Calculated properties

MACE-MPA-0 (machine-learned potential) gives Ag1 Se1 Sn1 Te1 in R3m, No. 160 an elastic modulus C<sub>44</sub> of 15.95 GPa, a Poisson's ratio (Voigt–Reuss–Hill average) of 0.346, a polycrystalline longitudinal elastic wave velocity v<sub>l</sub> of 3.185 km s⁻¹, a transverse elastic wave velocity in the polycrystal of 1.544 km s⁻¹ and a θ<sub>D</sub> from elastic constants of 174.2 K. MACE-MPA-0 (machine-learned potential) gives ordered Hf<sub>0.5</sub>Zr<sub>0.5</sub>Si<sub>0.5</sub>Ge<sub>0.5</sub>O<sub>4</sub> in I-4m2, No. 119 an elastic modulus C<sub>44</sub> of 82.09 GPa, a largest normal-mode wavenumber at the simulation cell's Brillouin-zone center of 921.0 cm⁻¹, a mixing energy relative to HfZrSi<sub>2</sub>O<sub>8</sub> and HfZrGe<sub>2</sub>O<sub>8</sub> in the I-4m2 structure of 3.912 meV atom⁻¹, a Poisson's ratio (Voigt–Reuss–Hill average) of 0.313, a polycrystalline longitudinal elastic wave velocity v<sub>l</sub> of 7.241 km s⁻¹ and a transverse elastic wave velocity in the polycrystal of 3.776 km s⁻¹. MACE-MPA-0 (machine-learned potential) gives Al1 Fe1 La2 O6 in R-3, No. 148 (remark: not the ground state) an elastic modulus C<sub>44</sub> of 73.81 GPa. MACE-MPA-0 (machine-learned potential) predicts that Pb3 S2 Se1 in P-3m1, No. 164 has an elastic modulus C<sub>44</sub> of 34.28 GPa and a Poisson's ratio (Voigt–Reuss–Hill average) of 0.287. PET-OMat-S (machine-learned potential) predicts that LiNbO3-type MnSnO<sub>3</sub> (remark: not the ground state) has an elastic modulus C<sub>44</sub> of 72.02 GPa, a Poisson's ratio (Voigt–Reuss–Hill average) of 0.300, a polycrystalline longitudinal elastic wave velocity v<sub>l</sub> of 6.399 km s⁻¹, a transverse elastic wave velocity in the polycrystal of 3.422 km s⁻¹ and a θ<sub>D</sub> from elastic constants of 492.8 K. PET-OMAD-S (machine-learned potential) predicts that ordered InP<sub>0.5</sub>Sb<sub>0.5</sub> in P3m1, No. 156 has an elastic modulus C<sub>44</sub> of 17.12 GPa. PET-MAD-S 1.6 (machine-learned potential) gives K5Ba2Sb3 in I4/mmm an elastic modulus C<sub>44</sub> of 8.70 GPa and a largest normal-mode wavenumber at the simulation cell's Brillouin-zone center of 133.2 cm⁻¹. SevenNet-0+D3(BJ) (machine-learned potential) gives In2SeS in R3m an elastic modulus C<sub>44</sub> of 4.91 GPa. LDA predicts that NiClI in R3m has an elastic modulus C<sub>44</sub> of 7.25 GPa and a largest atomic spin magnetic moment of 1.176 Bohr magnetons. MACE-MPA-0 (machine-learned potential) predicts that chalcopyrite LiGaSe<sub>2</sub> has an elastic modulus C<sub>44</sub> of 27.75 GPa, a Poisson's ratio (Voigt–Reuss–Hill average) of 0.264, a polycrystalline longitudinal elastic wave velocity v<sub>l</sub> of 3.691 km s⁻¹, a transverse elastic wave velocity in the polycrystal of 2.089 km s⁻¹ and a θ<sub>D</sub> from elastic constants of 239.2 K. PBE predicts that hafnon (HfSiO<sub>4</sub>) has an elastic modulus C<sub>44</sub> of 107.7 GPa, a Poisson's ratio (Voigt–Reuss–Hill average) of 0.290, a polycrystalline longitudinal elastic wave velocity v<sub>l</sub> of 7.261 km s⁻¹, a transverse elastic wave velocity in the polycrystal of 3.947 km s⁻¹ and a θ<sub>D</sub> from elastic constants of 590.1 K. In the lab, AgInSe2 (chalcopyrite, I-42d) shows a Debye temperature of 138 K (single crystal). In the lab, AgInSe2 (tetragonal chalcopyrite, I-42d) shows a longitudinal speed of sound of 3.296 km/s (ceramic, ultrasonic resonance interference) and a transverse speed of sound of 1.515 km/s (ceramic, ultrasonic resonance interference). MACE-MPA-0 (machine-learned potential) predicts that CuAu-ordered AgInSe<sub>2</sub> has an elastic modulus C<sub>44</sub> of 16.38 GPa, a Poisson's ratio (Voigt–Reuss–Hill average) of 0.376, a polycrystalline longitudinal elastic wave velocity v<sub>l</sub> of 3.224 km s⁻¹, a transverse elastic wave velocity in the polycrystal of 1.436 km s⁻¹ and a θ<sub>D</sub> from elastic constants of 156.8 K.